In experiments on RuIn3 (P42/mnm), the Debye temperature is 258 K (single crystal, calorimetric, specific heat). When RuIn₃ in No. 136 is calculated with revTPSS, the longitudinal sound velocity is 4.52 km/s, the transverse acoustic velocity is 2.56 km/s and the Debye temperature θD is 300 K.